Simulation summary

Formula & Symmetry & System & Theory & Remark & Result & experiment \\
\hline
AsSbSeTe$_{2}$ & R3m, no. 160 & - & DFT (PBE) & doubtful: it includes the strain energy of another functional's geometry & formation energy -0.10 eV/atom & - \\
Na$_{3}$Li$_{3}$Cl$_{4}$I$_{2}$ & P2/m, no. 10 & - & DFT (PBEsol) & - & hole mass (harmonic mean over directions) 0.621 m_e & - \\
K4ZnP2 & R-3m & +3% biaxial strain in the (0001) plane & DFT (PBEsol) & - & strain normal to the (0001) plane -0.978 % & - \\
cubic rubidium zinc fluoride & - & -1% biaxial strain in the (110) plane & DFT (PBEsol) & - & volume 13.7 Å³/atom & unstrained RbZnF3 (P63/mmc): volume 14.50 Å³/atom (diffraction) \\
w-BN & P63mc & -3% uniaxial strain along [11-20], other dimensions held & DFT (PBEsol) & - & mean distance to the nearest neighbour 1.534 Å; shortest distance from N to its first shell of neighbours 1.534 Å; longest distance from N to its first shell of neighbours 1.572 Å & - \\
CuAlC$_{2}$O$_{6}$ & R-3, no. 148 & - & revPBE & doubtful: it includes the strain energy of another functional's geometry & formation energy -1.49 eV/atom & - \\
rock-salt MgS & Fm-3m & - & GW (G₀W₀@PBE) & - & calculated smallest direct gap 5.035 eV & - \\
RuIrSi4 & R-3m & +1% biaxial strain in the (0001) plane, other dimensions held & PW91 & - & density of states within about 0.2 eV of the Fermi level 0.552 states/eV per atom & - \\
Ni$_{3}$Fe & Fm-3m, no. 225 & - & DFT (PBE) & - & mean Fermi velocity 2.458 10⁵ m/s; largest spin moment on one atom 2.833 μB & Ni3Fe (Pm-3m): ordered moment 2.75 μB (for Fe, neutron diffraction) \\
SnAs$_{2}$CSe$_{5}$ & P3m1, no. 156 & - & DFT-LDA & - & volume 20.2 Å³/atom & - \\
VMoS$_{5}$ & I4mm, no. 107 & - & DFT-LDA & - & calculated band gap 0.00 eV & - \\
Na$_{2}$ZnGe & Cmcm, no. 63 & +1.2% shear strain between [010] and [100] & revPBE & - & energy relative to the unstrained cell 0.131 meV/atom; shear stress 0.137 GPa & - \\
Ag3NbSe4 & P-43m & - & PBE+D3(BJ)-ATM & - & static dielectric constant 6.4 & - \\
W$_{3}$S$_{5}$Se & - & sheet, +0.75% uniaxial strain along a shortest lattice vector & DFT (PBEsol) & - & hole mass (harmonic mean over directions) 0.419 m_e; energy relative to the unstrained cell 0.639 meV/atom; uniaxial stress, positive in tension 1.054 N/m & - \\
GaAl$_{4}$As$_{5}$ & Imm2, no. 44 & - & PET-MAD-S 1.6+D3(BJ) (machine-learned potential) & - & lowest optical phonon at the zone centre (negative if imaginary) 69.55 cm⁻¹ & - \\
Dy$_{6}$Co$_{3}$Sn$_{14}$ & Pmm2, no. 25 & - & DFT (PBE) & - & formation energy -0.45 eV/atom & - \\
ZnCr2O4 & I41/amd & - & revPBE & - & magnetic moment 0.00 μB/atom & - \\
Li$_{2}$TaNbO$_{6}$ & Fm-3m, no. 225 & at 2.5 GPa & PET-OMAD-S (machine-learned potential) & - & volume 12.0 Å³/atom & - \\
CoPt$_{2}$NiSi$_{4}$ & Pm, no. 6 & - & MACE-MPA-0 (machine-learned potential) & - & shear modulus (Hill average) 80.75 GPa; Young's modulus (Hill average) 211.4 GPa; Poisson's ratio (Hill average) 0.309; longitudinal speed of sound in a polycrystal 5.545 km/s; transverse speed of sound in a polycrystal 2.916 km/s; elastic Debye temperature 407.2 K & - \\
CdPbSTe & P3m1 & - & DFT (PBEsol) & - & electron effective mass 0.37 m_e & - \\
alpha-quartz SiO2 & P3221 & at 4.5 GPa & DFT-LDA & - & volume 11.2 Å³/atom & SiO2 (P3221) at ambient pressure: volume 12.54 Å³/atom (diffraction) \\
PdNiGe & P4/nmm & +3% biaxial strain in the (001) plane & DFT (PBEsol) & - & volume 13.8 Å³/atom & - \\
copper & - & - & GFN1-xTB (tight binding) & - & shear modulus (Hill average) 18.56 GPa; Young's modulus (Hill average) 51.27 GPa; elastic constant C11 87.59 GPa; elastic constant C12 64.35 GPa; elastic constant C44 25.39 GPa; Poisson's ratio (Hill average) 0.382 & shear modulus 46 GPa (298 K, annealed), Young's modulus 129.8 GPa (fcc), C11 168.3 GPa (fcc), C12 121 GPa (fcc, single crystal), C44 75.3 GPa, Poisson's ratio 0.35 (fcc) \\
GeAsSe & - & sheet, +1% biaxial strain in its plane & DFT (PBEsol) & - & energy relative to the unstrained cell 1.211 meV/atom; mean in-plane stress, positive in tension 0.544 N/m & - \\